CuZn2AlTe4 (I-42m); DD-RSH-CAM; calculated energy gap 2.4 eV
trigonal GaAlTeS (P3m1); M06-SX; calculated energy gap 1.7 eV
trigonal HfMoTi2S8 (P3m1); PBEsol+DMFT; calculated energy gap 0.0 eV
tetragonal TiCu3 (I4/mmm), using the TiAl3 cell parameters; HSE12s; calculated energy gap 0.0 eV
tetragonal NiAg3 (I4/mmm); DFT-LDA; calculated energy gap 0.0 eV
cubic MgO2 (Pa-3), (001) plane strained biaxially by -1.5%; HISS; calculated energy gap 8.0 eV [expt.: MgO2 (Pa-3): optical gap 4.41 eV (nanostructure, UV-Vis absorption)]
tetragonal KLi2VO4 (I-42m); BLYP; calculated energy gap 3.7 eV
trigonal W3RuN4 (P3m1); LDA (VWN); calculated energy gap 0.0 eV
tetragonal RbBrF (I4/mmm); GW (G0W0@r2SCAN); calculated energy gap 5.6 eV
vacancy-ordered double perovskite Rb2SnCl6, ε_[001] = +2%, uniaxial; evGW0@r2SCAN; calculated energy gap 5.7 eV [expt.: unstrained Rb2SnCl6 (Fm-3m): optical gap 4.42 eV (powder, diffuse reflectance)]
orthorhombic Cu2Si (Immm); HISS; calculated energy gap 0.0 eV
orthorhombic CsZnI3 (Cmc2_1), at 1.5 GPa; hybrid DFT (HSE06); calculated energy gap 4.0 eV
orthorhombic InSnF5 (Immm); DD-RSH-CAM; calculated energy gap 4.9 eV
tetragonal Mg2CdZnO4 (P-4m2), at 6 GPa; SCAN0; calculated energy gap 4.0 eV
Ti2Ge (I4/mcm); r2SCAN+SOC; calculated energy gap 0.0 eV
YHAt2 (P63/mmc); r2SCAN+D3(BJ); calculated energy gap 2.8 eV